{"compound": "Ga2Fe5Si", "space_group": "I4/mmm", "method": "DFT (r2SCAN)", "maximum on-site magnetic moment [μ_B]": 2.62, "magnetisation μ_0M [T]": 0.00, "abs(P(E_F)) [%]": 0.00, "energy gain of the FM state over the most stable alternative spin configuration [meV per magnetic atom]": -37}
{"compound": "Cr8MnZn3Se16", "space_group": "R3m", "method": "DFT (r2SCAN)", "maximum on-site magnetic moment [μ_B]": 4.20, "magnetisation μ_0M [T]": 0.57, "energy gain of the FM state over the most stable alternative spin configuration [meV per magnetic atom]": 3}
{"compound": "CoInSn", "space_group": "Pnma", "method": "DFT (r2SCAN)", "maximum on-site magnetic moment [μ_B]": 1.06, "magnetisation μ_0M [T]": 0.00, "abs(P(E_F)) [%]": 0.00, "energy gain of the FM state over the most stable alternative spin configuration [meV per magnetic atom]": -16}
{"compound": "Fe2Ta4N", "space_group": "Fd-3m", "method": "DFT (r2SCAN)", "maximum on-site magnetic moment [μ_B]": 2.37, "magnetisation μ_0M [T]": 0.54, "abs(P(E_F)) [%]": 4, "energy gain of the FM state over the most stable alternative spin configuration [meV per magnetic atom]": 30}
{"compound": "GaNi2O4", "space_group": "Fd-3m", "method": "DFT (r2SCAN)", "maximum on-site magnetic moment [μ_B]": 1.33, "magnetisation μ_0M [T]": 0.51, "abs(P(E_F)) [%]": 100, "energy gain of the FM state over the most stable alternative spin configuration [meV per magnetic atom]": 8}
{"compound": "Fe5Ir7", "space_group": "Cmmm", "method": "DFT (r2SCAN)", "maximum on-site magnetic moment [μ_B]": 3.06, "magnetisation μ_0M [T]": 0.16, "abs(P(E_F)) [%]": 8, "energy gain of the FM state over the most stable alternative spin configuration [meV per magnetic atom]": -64}
{"compound": "Co3Mn", "space_group": "Pmmn", "experiment": "Co0.75Mn0.25 (alloy, Fm-3m): ordered moment 0.6 μB (for Co, average moment), saturation moment per atom 0.5 μB (magnetisation)", "method": "DFT (r2SCAN)", "maximum on-site magnetic moment [μ_B]": 3.38, "magnetisation μ_0M [T]": 2.23, "abs(P(E_F)) [%]": 69, "energy gain of the FM state over the most stable alternative spin configuration [meV per magnetic atom]": 56}
{"compound": "Ni4MgO8", "space_group": "R-3m", "method": "r2SCANh", "maximum on-site magnetic moment [μ_B]": 1.70, "magnetisation μ_0M [T]": 0.00, "energy gain of the FM state over the most stable alternative spin configuration [meV per magnetic atom]": -6}
{"compound": "monoclinic vanadium(III) oxide", "experiment": "ordered moment 1.2 μB (for V, neutron diffraction)", "method": "r2SCAN+U", "maximum on-site magnetic moment [μ_B]": 1.46, "magnetisation μ_0M [T]": 0.00, "energy gain of the FM state over the most stable alternative spin configuration [meV per magnetic atom]": -21.6}
{"compound": "NiTa", "space_group": "R-3m", "method": "DFT (r2SCAN)", "remark": "the magnetic order is undecided", "maximum on-site magnetic moment [μ_B]": 0.54, "magnetisation μ_0M [T]": 0.11, "abs(P(E_F)) [%]": 3, "energy gain of the FM state over the most stable alternative spin configuration [meV per magnetic atom]": 0.0}
{"compound": "Ag3MoTe4", "space_group": "P-43m", "method": "r2SCAN+rVV10", "maximum on-site magnetic moment [μ_B]": 0.97, "magnetisation μ_0M [T]": 0.05, "abs(P(E_F)) [%]": 100, "energy gain of the FM state over the most stable alternative spin configuration [meV per magnetic atom]": 26}
{"compound": "Ga3Fe2Mn4", "space_group": "C2/m", "method": "DFT (r2SCAN)", "maximum on-site magnetic moment [μ_B]": 3.71, "magnetisation μ_0M [T]": 0.57, "abs(P(E_F)) [%]": 14, "energy gain of the FM state over the most stable alternative spin configuration [meV per magnetic atom]": -52}
{"compound": "Cr2O5P", "space_group": "C2/c", "method": "hybrid DFT (HSE06)", "maximum on-site magnetic moment [μ_B]": 3.07, "magnetisation μ_0M [T]": 0.00, "energy gain of the FM state over the most stable alternative spin configuration [meV per magnetic atom]": -107}
{"compound": "double perovskite OsLa2LiO6", "experiment": "ordered moment 1.81 μB (for Os, at 3.5 K, by neutron diffraction, on a powder)", "method": "DFT (r2SCAN)", "maximum on-site magnetic moment [μ_B]": 1.33, "magnetisation μ_0M [T]": 0.00, "energy gain of the FM state over the most stable alternative spin configuration [meV per magnetic atom]": -22}
{"compound": "CrNb3O6", "space_group": "P1", "method": "r2SCAN+U", "remark": "the magnetic order is undecided", "maximum on-site magnetic moment [μ_B]": 2.32, "magnetisation μ_0M [T]": 0.00}
{"compound": "Pd3Co13", "space_group": "Amm2", "method": "DFT (r2SCAN)", "maximum on-site magnetic moment [μ_B]": 2.03, "magnetisation μ_0M [T]": 1.57, "abs(P(E_F)) [%]": 67, "energy gain of the FM state over the most stable alternative spin configuration [meV per magnetic atom]": 70.8}